Simulation summary

MoNiP2 (P-3m1)
functional: PBE
density of states N(E) averaged over approximately EF ± 0.2 eV: 0.271 states/eV per atom

ordered WS0.5Se1.5 (Pmn21), -1.5% biaxial strain in the (001) plane
functional: PBE+D3(BJ)
longest W–X distance (X = first-shell neighbor): 2.531 Å
perpendicular strain ε⊥ along the (001) normal: 0.583 %

AuNiSn2 (P-6m2), -1.2% biaxial strain in the (0001) plane
functional: LDA
density of states N(E) averaged over approximately EF ± 0.2 eV: 0.408 states/eV per atom

Zr10AlSi6Sn (P-31m)
functional: r2SCAN
cell volume per atom: 19 Å3/atom

W4S5Se3 (P3m1), -2% biaxial strain in the (0001) plane
functional: HSE06@PBE
calculated VBM–CBM gap: 1.1 eV

ThRh2Si2 (I4/mmm), +1.2% biaxial strain in the (100) plane
functional: r2SCAN
cell volume per atom: 17 Å3/atom

Yb2SO (P4/mmm), +1% biaxial strain in the (001) plane
functional: PBE
remark: doubtful
unit-cell parameter a: 3.742 Å
mean nearest-neighbor separation: 2.630 Å
shortest O–neighbor distance in the first coordination shell: 2.630 Å
longest O–X distance (X = first-shell neighbor): 2.646 Å

MoRh3 (Pm-3m)
functional: MACE-MPA-0 (machine-learned potential)
formation energy: -0.2 eV atom⁻¹

ordered Ba0.5Sr0.5In2Sb2 (P-3m1)
functional: RPBE
calculated VBM–CBM gap: 0.0 eV

BPO4 (I222), +3% uniaxial strain along [100], other dimensions held
functional: LDA
electron effective mass m*: 0.63 m₀

low quartz (silicon(IV) oxide), -2% biaxial strain in the (0001) plane
functional: BKS (force field)
remark: without LO-TO splitting
top zone-centre optical mode: 1230 1/cm
experiment: unstrained SiO2 (P3221): highest zone-centre phonon = 1157 cm⁻¹ (1.5 K, infrared reflectivity fit)

dilanthanum trisulfide (Pnma), +0.5% biaxial strain in the (001) plane
functional: LDA
cell volume per atom: 24 Å3/atom
experiment: unstrained La2S3 (Pnma): volume = 25.78 Å³/atom (diffraction)